{"compound": "chalcostibite CuSbS2", "space_group": "#62", "system": "cell and ions relaxed in r2SCAN+rVV10", "method": "B3LYP", "calculated smallest direct gap [eV]": 2.08, "measured": "smallest direct gap = 1.41 eV (orthorhombic chalcostibite, powder, UV-VIS-NIR diffuse reflectance)"}
{"compound": "C15 GdPt2", "method": "RPBE", "remark": "in its own antiferromagnetic order", "net spin moment [μ_B/atom]": 0.00, "measured": "saturation moment per atom = 2.26 μB"}
{"compound": "PrNi5", "space_group": "#191", "method": "B3LYP", "formation enthalpy [eV atom⁻¹]": -0.33, "measured": "formation enthalpy = -161 kJ/mol (298 K, uses interpolated dissolution enthalpy for Pr, aluminium solution calorimetry)"}
{"compound": "antifluorite Mg2Sn", "space_group": "#225", "method": "PBE+D3", "lattice constant a [Å]": 6.712, "measured": "a = 6.765 Å (300 K)"}
{"compound": "zinc-blende BAs", "method": "r2SCAN+rVV10", "formation enthalpy [eV atom⁻¹]": -0.12}
{"compound": "braunite (Mn7SiO12)", "method": "DFT (LDA)", "lattice constant a [Å]": 9.246, "c [Å]": 18.225, "measured": "a = 9.367, c = 18.583 Å (diffraction)"}
{"compound": "Hg3AsS4Cl", "space_group": "#186", "method": "AM05", "lattice constant a [Å]": 7.435, "c [Å]": 9.828, "measured": "a = 7.451, c = 9.003 Å (hexagonal)"}
{"compound": "lawrencite (FeCl2)", "space_group": "#166", "method": "r2SCAN0", "lattice constant a [Å]": 3.600, "c [Å]": 18.271, "measured": "a = 3.593, c = 17.58 Å (lawrencite, rhombohedral)"}
{"compound": "Heusler Co2TiAl", "space_group": "Fm-3m", "method": "BLYP", "Co spin moment [μB]": 0.62, "measured": "ordered moment = 0.35 μB (for Co)"}
{"compound": "rock-salt EuS", "space_group": "Fm-3m", "method": "HSEsol", "remark": "without LO-TO splitting", "highest-frequency Γ mode without LO–TO splitting [cm-1]": 179, "measured": "zone-centre TO phonon = 178.4 cm⁻¹ (cubic, IR measurement)"}
{"compound": "skutterudite RhAs3", "method": "DFT-PBEsol", "volume per atom [Å³/atom]": 18.9, "measured": "volume = 18.86 Å³/atom (diffraction)"}
{"compound": "LaTe3", "space_group": "#63", "method": "DFT-r2SCAN", "lattice constant a [Å]": 4.418, "b [Å]": 27.303, "c [Å]": 4.420, "measured": "a = 4.405, c = 4.42 Å (on the paper's own axes)"}